First-principles data

Compound & Space group & Case & Method & Remark & Result & lab value \\
\hline
AlGa$_2$PAs$_2$ & P3m1, No. 156 & Si$_\text{Ga}$ center (next to 4 As), x_Si = 25% & DFT-PBEsol & - & lattice constant a 3.992 Å; lattice constant c 9.476 Å; mean distance from the doped site to its 4 nearest neighbours 2.384 Å; change in volume per atom -0.422 % & - \\
Bi$_2$GeO$_5$ & Cmc2$_1$, No. 36 & Si$_\text{Ge}$ center, 1 of 4 replaced & DFT-r2SCAN & - & lattice constant a 15.60 Å; lattice constant b 5.512 Å; lattice constant c 5.397 Å; mean distance from the doped site to its 4 nearest neighbours 1.642 Å; change in volume per atom -0.988 % & - \\
C15 Pd$_2$Eu & - & - & DFT-PBEsol & - & lattice constant a 7.663 Å & a = 7.763 Å \\
tetragonal rutile VO$_2$ & - & - & DFT-r2SCAN & - & lattice constant a 4.544 Å; lattice constant c 2.836 Å & a = 4.554, c = 2.856 Å (tetragonal VO2(R), above the 68 C transition) \\
CoCuBaAs$_2$ & I$\bar{4}$m2, No. 119 & - & DFT-PBE & - & lattice constant a 4.129 Å; lattice constant c 12.19 Å; density 6.548 g/cm³; mean distance to the nearest neighbour 2.611 Å; shortest distance between two atoms 2.405 Å & - \\
trirutile Fe$_2$TeO$_6$ & - & - & DFT-PBE & not the ground state & lattice constant a 4.675 Å; lattice constant c 8.963 Å; density 5.684 g/cm³; mean distance to the nearest neighbour 1.912 Å; shortest distance between two atoms 1.885 Å & a = 4.601, c = 9.081 Å (powder, diffraction) \\
2H-WSe$_2$ & P6$_3$/mmc, No. 194 & Bi$_\text{W}$ center, 1 of 8 replaced & PBE+D3(BJ) & - & lattice constant a 3.379 Å; lattice constant c 12.64 Å; mean distance from the doped site to its 6 nearest neighbours 2.754 Å; change in volume per atom 5.099 % & - \\
Mn$_2$P & P$\bar{6}$2m, No. 189 & - & DFT-PBEsol & - & lattice constant a 5.997 Å; lattice constant c 3.215 Å; density 7.008 g/cm³; mean distance to the nearest neighbour 2.292 Å; shortest distance between two atoms 2.223 Å & a = 6.07, c = 3.45 Å (C22 (Fe2P type)), density = 6.333 g/cm³ (X-ray) \\
TaW2MoS8 & Pmm2 & - & r²SCAN+D3(BJ) & - & lattice constant a 3.210 Å; lattice constant b 12.26 Å; lattice constant c 5.565 Å & - \\
Cu$_9$Ni & P$\bar{6}$m2, No. 187 & - & DFT-r2SCAN & - & lattice constant a 2.513 Å; lattice constant c 20.77 Å & - \\
wurtzite Si$_{0.5}$Ge$_{0.5}$ & P6$_3$mc, No. 186 & As$_\text{Ge}$ center, 1 of 18 replaced & DFT-r2SCAN & - & lattice constant a 3.911 Å; lattice constant c 6.431 Å; mean distance from the doped site to its 4 nearest neighbours 2.436 Å; change in volume per atom 0.101 % & - \\
O3-NaTiO2 & R-3m & - & DFT-PBE & - & lattice constant a 3.009 Å; lattice constant c 16.57 Å & a = 3.037, c = 16.26 Å (powder XRD) \\
ordered CdS$_{0.5}$Se$_{0.5}$ & P3m1, No. 156 & - & DFT-PBEsol & - & lattice constant a 4.219 Å; lattice constant c 20.66 Å & - \\
PtS$_2$ & Pnnm, No. 58 & - & DFT-PBEsol & - & lattice constant a 5.253 Å; lattice constant b 5.443 Å; lattice constant c 3.676 Å; density 8.191 g/cm³; mean distance to the nearest neighbour 2.382 Å; shortest distance between two atoms 2.382 Å & PtS2 (CdI2 type, P-3m1): density = 7.7 g/cm³ (single crystal, slightly Pt-deficient, hydrostatic weighing) \\
ordered CdSe$_{0.5}$Te$_{0.5}$ & R3m, No. 160 & - & DFT-PBE & - & lattice constant a 4.533 Å; lattice constant c 22.20 Å; density 5.440 g/cm³; mean distance to the nearest neighbour 2.730 Å; shortest distance between two atoms 2.679 Å & - \\
ordered Ge$_{0.5}$Si$_{2.5}$N$_4$ & Pm, No. 6 & O$_\text{N}$ center (site 3 of 8), 1 of 16 replaced & DFT-PBE & - & lattice constant a 7.845 Å; lattice constant b 2.950 Å; lattice constant c 7.796 Å; mean distance from the doped site to its 3 nearest neighbours 1.881 Å; change in volume per atom 2.027 % & - \\